First-principles data

According to SG4, tetragonal Sc5PSe4 (space group I4/m, #87) (at a pressure of 2 GPa) has an atomic volume of 19 Å3/atom.

At the r2SCAN+D3(BJ) level, triclinic C5H9NO6S (space group P-1, #2) (+3% uniaxial deformation along [001]) shows an atomic volume of 10 Å3/atom. As measured, unstrained C5H9NO6S (P-1) has a volume of 10.08 Å³/atom (295 K, diffraction).

According to DFT (PBEsol), monoclinic Co4Cu3Al (space group Cm, #8) has an atomic volume of 11 Å3/atom.

At the DFT (PBEsol) level, orthorhombic CuHg2AlTe4 (space group Pmn2_1, #31) (-2% uniaxial deformation along [100]) shows an atomic volume of 30 Å3/atom.

At the PET-OMat-S (machine-learned potential) level, VMnFeMg (space group F-43m) shows an atomic volume of 13 Å3/atom.

According to r2SCAN+D3(BJ), monoclinic VPtSe3Te (space group Cm, #8) has an atomic volume of 22 Å3/atom.

According to DFT (PBEsol), Cu2AuIn4 (space group C2/m) has an atomic volume of 20 Å3/atom.

According to DFT (PBEsol), orthorhombic Ni2In (space group Cmcm, #63) (+1.5% uniaxial deformation along [100]) has an atomic volume of 13 Å3/atom. Experiment gives unstrained Ni2In (P63/mmc) a volume of 13.56 Å³/atom (diffraction).

At the r2SCAN meta-GGA level, VCu2Ge (space group I4/mmm) (+1% uniaxial strain along [110]) shows an atomic volume of 13 Å3/atom.

At the DFT (PBEsol) level, trigonal PdCo6Sn4 (space group P3m1, #156) shows an atomic volume of 15 Å3/atom.

According to WC, tetragonal BaAgZn6 (space group P4/mmm, #123) has an atomic volume of 19 Å3/atom.

According to HSE06 hybrid DFT, tetragonal URh2Si2 (space group I4/mmm, #139) has an atomic volume of 16 Å3/atom. As measured, it has a volume of 16.10 Å³/atom (diffraction).

At the r2SCAN meta-GGA level, tetragonal YWO4 (space group I4_1/a, #88) (at a pressure of 6 GPa) shows an atomic volume of 12 Å3/atom.

According to HSE06+D3(BJ), monoclinic C3H6N6O5 (space group P2_1/c, #14) (at a pressure of 6 GPa) has an atomic volume of 8 Å3/atom. As measured, C3H6N6O5 (P21/c) at ambient pressure has a volume of 9.64 Å³/atom (173 K, diffraction).

At the DFT (PBEsol) level, Ta11Cr (space group Cmmm) (at 12 GPa) shows an atomic volume of 16 Å3/atom.

At the DFT-LDA level, orthorhombic Ca2Sn (space group Pnma, #62) (remark: doubtful: it relaxed to a cell whose proportions differ from the given one's by over 8%) shows an atomic volume of 29 Å3/atom.

According to SevenNet-l3i5+D3(BJ) (machine-learned potential), triclinic Ag2CdZn3Ga2S8 (space group P1, #1) has an atomic volume of 21 Å3/atom.

According to r2SCAN meta-GGA, trigonal AuGe4 (space group P3_121, #152) has an atomic volume of 20 Å3/atom.

At the r2SCAN meta-GGA level, rhombohedral VPt2Al4 (space group R-3m, #166) (+2% uniaxial deformation along [1-100]) (remark: not the ground state) shows an atomic volume of 16 Å3/atom.

According to EAM (force field), cubic CoAu3 (space group Pm-3m, #221) (remark: not the ground state) has an atomic volume of 15 Å3/atom.

At the MACE-MPA-0 (machine-learned potential) level, tetragonal Au5GaP (space group P4/mmm, #123) shows an atomic volume of 18 Å3/atom.

At the PET-OMat-S (machine-learned potential) level, rhombohedral In2B2Al3As7 (space group R3m, #160) (-2% equibiaxial strain in (0001)) shows an atomic volume of 22 Å3/atom.

According to r2SCAN meta-GGA, trigonal Ga4Al4P5As3 (space group P3m1, #156) has an atomic volume of 21 Å3/atom.

At the MS2 level, trigonal Sr2MgSe3 (space group P-3m1, #164) shows an atomic volume of 27 Å3/atom.